DFT results

Task: estimate the HSE06 result for a freestanding sheet of ordered W0.5Mo0.5Se2 (Pmmn) (4-layer).
Answer: calculated band gap 1.43 eV
In the lab, W0.5Mo0.5Se2 (monolayer, P63/mmc) shows an optical gap of 1.63 eV (monolayer, 12 K, photoluminescence).